DFT results

Experiment gives GaP (F-43m) a = 5.451 Å (cubic, 300 K). Within SCAN, zinc-blende GaP (F-43m) is found to have a lattice constant a of 5.444 Å.

In experiments on Be4Si2O7(OH)2 (Cmc21), a = 8.713, b = 15.268, c = 4.568 Å (diffraction, on the paper's own axes). bertrandite (Be4Si2O7(OH)2) was studied in GGA-PBE, where its lattice constant a equals 8.798 Å, its lattice constant b equals 15.452 Å and its lattice constant c equals 4.618 Å.

In the lab, FeGe (P213) shows a = 4.7 Å (B20). Within BEEF-vdW, B20 iron germanide (P213) is found to have a lattice constant a of 4.686 Å.

the potassium tin sulfide K2Sn2S5 (C2/c) was studied in MS2, where its lattice constant a equals 11.172 Å, its lattice constant b equals 7.843 Å, its lattice constant c equals 11.720 Å and its cell angle β equals 108.29 degrees.

As measured, Gd2CuO4 (I4/mmm) has a = 3.892, c = 11.878 Å (295 K, X-ray diffraction). Within RPBE, Gd2CuO4 (I4/mmm) is found to have a lattice constant a of 3.947 Å and a lattice constant c of 12.119 Å.

When AlH3 (R-3c) is measured, a = 4.449, c = 11.804 Å (α). alpha-alane (aluminium hydride) was studied in LAK, where its lattice constant a equals 4.537 Å and its lattice constant c equals 11.768 Å.

When ZrSe2 (P-3m1) is measured, a = 3.76, c = 6.15 Å (C6 (CdI2 type), 298 K, Zr-rich, Zr excess 0.05 to 0.08). 1T-zirconium diselenide (P-3m1) was studied in r²SCAN, where its lattice constant a equals 3.805 Å and its lattice constant c equals 6.420 Å.

Experiment gives NaClO3 (P213) a = 6.576 Å (single crystal, 298.2 K, X-ray diffraction). Within rev-vdW-DF2, cubic sodium chlorate is found to have a lattice constant a of 6.570 Å.